At the rev-vdW-DF2 level, ordered W₀.₇₅Mo₀.₂₅S₂ in Pmm2, No. 25 shows a lattice parameter a of 3.169 angstrom, a cell length b of 12.38 angstrom and a lattice parameter c of 5.491 angstrom.
At the r2SCAN level, the ordered Sc₀.₆Al₀.₄N(100) surface in C2/m, No. 12 (4.4 Å slab) shows a nearest-neighbor distance averaged over all atoms of 1.949 angstrom, a film thickness (nucleus to nucleus) of 3.199 angstrom and a separation of the closest pair of atoms of 1.823 angstrom.
At the r2SCAN+D3(BJ) level, a substitutional Bi impurity at the Te site (site 2 of 2) in Sn₂SSeTe₂ in P3m1, No. 156 (Bi doping level: 12.5%) shows a DOS within ~0.4 eV of E_F of 0.377 states/eV per atom.
At the LDA level, the NbSiC₂(112̄0) surface in P6₃mc, No. 186 (6.4 Å slab) (remark: doubtful: it includes the strain energy of another functional's geometry) shows a surface energy of 2.14 J m⁻².
At the r2SCAN+rVV10 level, a neutral Zr vacancy defect in polar orthorhombic ZrO₂ (24 atoms/cell) shows a computed largest energy gap near the Fermi level of 2.900 eV and a computed HOMO-LUMO gap of 0.202 eV. Experimentally, undoped ZrO2 (phase not stated) has a band gap of 5.8 eV.
According to PBEsol, the (0001) surface of alpha-quartz SiO2 in P3121 (10.9 Å film) has a nearest-neighbor distance averaged over all atoms of 1.599 angstrom, a film thickness (nucleus to nucleus) of 10.00 angstrom and a separation of the closest pair of atoms of 1.525 angstrom.
According to AM05, the (010) surface of CoFe in P21/m (9.9 Å film) has a net spin moment of 2.21 Bohr magnetons per atom.
At the PET-MAD-S 1.6 (machine-learned potential) level, the wurtzite GaN(101̄0) surface (8.4 Å slab) shows a surface energy of 1.83 J m⁻².
At the PBE level, the InBNP(112̄0) surface in R3m, No. 160 (10.2 Å slab) shows a nearest-neighbor distance averaged over all atoms of 1.781 angstrom, a film thickness (nucleus to nucleus) of 8.592 angstrom and a separation of the closest pair of atoms of 1.403 angstrom.
At the LDA level, a substitutional Ru impurity at the In site (site 4 of 6) in In₃P₂As in Cm, No. 8 (Ru doping level: 5.56%) shows a computed HOMO-LUMO gap of 0.000 eV.
According to PET-MAD-S 1.6 (machine-learned potential), Ga₃YSc₆N₁₀ in Amm2, No. 38 has a max. Γ phonon freq. (computed cell) of 775.0 cm^-1.
At the PBEsol level, the CuRu(101̄0) surface in R3̄m, No. 166 (3.8 Å slab) shows a surface energy of 2.57 J m⁻².
At the PBEsol level, the ScLa₃(100) surface in Imm2, No. 44 (3.6 Å slab) shows a nearest-neighbor distance averaged over all atoms of 3.443 angstrom, a film thickness (nucleus to nucleus) of 2.069 angstrom and a separation of the closest pair of atoms of 3.434 angstrom.
At the PBEsol level, the (10-10) surface of wurtzite GaSb in P63mc (3.8 Å film) shows an ionization potential of 4.99 eV. Experimentally, GaSb (F-43m) has an ionisation energy of 4.8 eV (photoemission threshold).
According to LDA, neutral antisite Mg on the Sn sublattice in SnMg₃ in Pm3̄m, No. 221 (32 atoms/cell) (remark: doubtful) has a DOS within ~0.4 eV of E_F of 0.419 states/eV per atom.
At the PBE+rVV10L level, PdTiSi₂ in Pmn2₁, No. 31 (remark: doubtful: it includes the strain energy of another functional's geometry) shows an E_form of -0.54 eV atom⁻¹.
At the PBE+D3(BJ) level, WTeSe in Pm, No. 6 shows an E_form of -0.27 eV atom⁻¹.
At the LDA level, a neutral Ga-on-P antisite (site 2 of 3) in In3Ga2P3As2 in Imm2 (30-atom cell, from the pure elements) shows an energy of formation of 2.12 eV.
According to vdW-DF-cx, In₆Se₅S in Cm, No. 8 has an effective mass of electrons of 0.09 m₀.
According to PBEsol, a neutral Ge interstitial in Sn₄GeSeTe₄ in Cm, No. 8 (30 atoms/cell) has a maximum atomic displacement in the host lattice of 0.757 angstrom.
At the PBEsol level, the (010) surface of NaBiS2 in Fdd2 (11.6 Å film) shows a nearest-neighbor distance averaged over all atoms of 2.683 angstrom, a film thickness (nucleus to nucleus) of 8.977 angstrom and a separation of the closest pair of atoms of 2.519 angstrom.
At the PBE+U level, the rutile TiO₂(001) surface in P4₂/mnm, No. 136 (8.8 Å slab) shows an ionization potential of 6.31 eV. As measured, the (001) surface of TiO2 (P42/mnm) has an ionisation energy of 7.57 eV (single crystal, (001) face, UPS work function plus XPS valence-band edge).
At the r2SCAN level, N substituting for O (next to 2 Mg) in Mg2CdZnS2O2 in Pm (12.5% N) shows a lattice parameter a of 5.929 angstrom, a cell length b of 3.719 angstrom, a lattice parameter c of 6.230 angstrom, a mean dopant–neighbour distance over the 2 closest atoms of 2.050 angstrom and a relative change in volume per atom of 0.545 %.
At the PBE level, ZnBeO₂ in P3m1, No. 156 (remark: doubtful) shows a computed largest energy gap near the Fermi level of 1.111 eV and a computed HOMO-LUMO gap of 1.111 eV.